Lu2OS2 (space group No. 14) was studied in DFT (r2SCAN), where its volume equals 18.2 Å3/atom.

Within SCAN, Y2C3N6 (space group C2/m) (+1.2% biaxial strain in the (001) plane) is found to have a theoretical bandgap of 2.82 eV.

Within HSE06+D3, SbNO2F6 (space group No. 65) (pressurized to 2 GPa) is found to have a theoretical direct band gap of 6.107 eV and a median optical excitation energy of 14.09 eV.

Within hybrid DFT (HSE06), Au2CoSn (space group No. 216) (remark: doubtful: it includes the strain energy of another functional's geometry) is found to have an enthalpy of formation of 0.00 eV/atom.

Within GFN1-xTB (tight binding), TiO2(B) (uniaxial strain ∥ [100]: +0.5%) is found to have a volume of 10.6 Å3/atom. Experiment gives unstrained TiO2 (P42/mnm) a volume of 10.41 Å³/atom (diffraction).

CrSCl (space group Pmmn) was studied in HSEsol, where its maximum site-projected spin moment equals 3.021 μB.

Within DFT (r2SCAN), Bi3RuTi2O9 (space group C2/m) is found to have an enthalpy of formation of -1.80 eV/atom.

MoSn2S3Se3 (space group No. 146) was studied in rev-vdW-DF2, where its electronic DOS in a window of about ±0.2 eV centered on the Fermi energy equals 0.287 states/eV per atom.

C3H5As3O8 (space group No. 36) was studied in r²SCAN+D3(BJ), where its me* equals 0.97 m_0.

Within hybrid DFT (HSE06), B19 TiPd (space group Pmma) (-2.4% uniaxial strain along [100]) is found to have a theoretical bandgap of 0.00 eV.

Within DFT (r2SCAN), Cd3ZnS3Te (space group No. 156) (uniaxial strain ∥ [11-20]: -2%) is found to have a volume of 26.0 Å3/atom.

Within OFR2, YScCTe (space group No. 186) (cell parameters taken from YScCSe) is found to have an electronic DOS in a window of about ±0.2 eV centered on the Fermi energy of 0.155 states/eV per atom.

Within MACE-MPA-0 (machine-learned potential), B19 TiPt (space group Pmma) is found to have a volume of 15.6 Å3/atom. As measured, TiPt (Pm-3m) has a volume of 16.26 Å³/atom (diffraction).

Pt3CoCu6Al2 (space group Cm) was studied in DFT-PBEsol, where its enthalpy of formation equals -0.31 eV/atom.

AlB2-type NbB2 (space group P6/mmm) was studied in optB88-vdW, where its theoretical bandgap equals 0.00 eV. Experimentally, it has a band gap of 0 eV (a metal, no gap).

Within DFT-PBEsol, Sc4Sb2PSe (space group P4/mmm) is found to have an enthalpy of formation of -1.25 eV/atom.

ThRhAs (space group F-43m) was studied in revM06, where its volume equals 22.7 Å3/atom.

Within HSE06+D3(BJ), C2H6Br5SeTa (space group No. 36) is found to have a theoretical direct band gap of 2.910 eV and a hole effective mass mh* harmonically averaged over directions of 1.921 m_0.

Ni3Li3Ga2 (space group No. 47) was studied in DFT-PBEsol, where its electronic DOS in a window of about ±0.2 eV centered on the Fermi energy equals 0.403 states/eV per atom.

Within r²SCAN+rVV10, Ca6CTeCl6 (space group No. 123) is found to have an enthalpy of formation of -2.01 eV/atom.

Ce2Pt4ZnSn3 (space group No. 115) was studied in hybrid DFT (HSE06), where its electronic DOS in a window of about ±0.2 eV centered on the Fermi energy equals 0.401 states/eV per atom, its degree of spin polarisation around EF equals -1.26 % and its maximum site-projected spin moment equals 0.994 μB.

Within r²SCAN+D3(BJ), ScBi3Sb2Te9 (space group No. 156) is found to have a theoretical direct band gap of 0.539 eV.

Within r²SCAN+D3(BJ), CdAs2 (space group No. 98) (+1% biaxial strain parallel to (110)) is found to have a median optical excitation energy of 3.305 eV.

LaScAg2Cd2Sb4 (space group No. 156) was studied in DFT (r2SCAN), where its enthalpy of formation equals -0.53 eV/atom.

HfS2 (space group P-6m2) was studied in B3PW91, where its photon energy at which the absorption coefficient reaches 10 μm⁻¹ equals 2.375 eV, its reflectivity R(λ = 589 nm) equals 25.91 %, its refractive index at 193 nm equals 2.899 and its extinction coefficient k at 193 nm equals 1.197. As measured, HfS2 (P-3m1) has a refractive index of 2.49.

YAlO2S (space group P4mm) (-1.2% biaxial strain in the (001) plane) was studied in DFT (r2SCAN), where its median optical excitation energy equals 8.464 eV, its E(ε) − E(0) equals 4.568 meV atom⁻¹ and its average of the two in-plane principal stresses (tension taken as positive) equals -4.100 GPa.

Within LC-ωPBE, MgCdHg2Se4 (space group No. 2) (+2.4% (010) biaxial strain, out-of-plane dimension fixed) is found to have a theoretical bandgap of 6.69 eV.

Within PBE0+SOC, C4H4TlI3N2 (space group P-1) (-1.5% uniaxial strain along [010]) is found to have a theoretical bandgap of 3.37 eV.

Ta2CuCo3Ni2 (space group No. 65) was studied in mBEEF (remark: doubtful: it includes the strain energy of another functional's geometry), where its enthalpy of formation equals -0.17 eV/atom.

YSc5SiSe3S2 (space group Cm) was studied in PET-OMat-S (machine-learned potential), where its volume equals 20.4 Å3/atom.

Pb5Ge6C (space group Pm) was studied in PET-OMAD-S (machine-learned potential) (remark: doubtful: it relaxed to a cell whose proportions differ from the given one's by over 8%), where its volume equals 24.7 Å3/atom.

AlMo (space group No. 12) was studied in vdW-DF, where its enthalpy of formation equals -0.13 eV/atom.